Benchmark for Ag9GaSe6 (P213)

Volume: calculated: r2SCAN+rVV10 21.36 Å³/atom; r2SCAN meta-GGA 21.87 Å³/atom | measured: 21.52 Å³/atom (diffraction)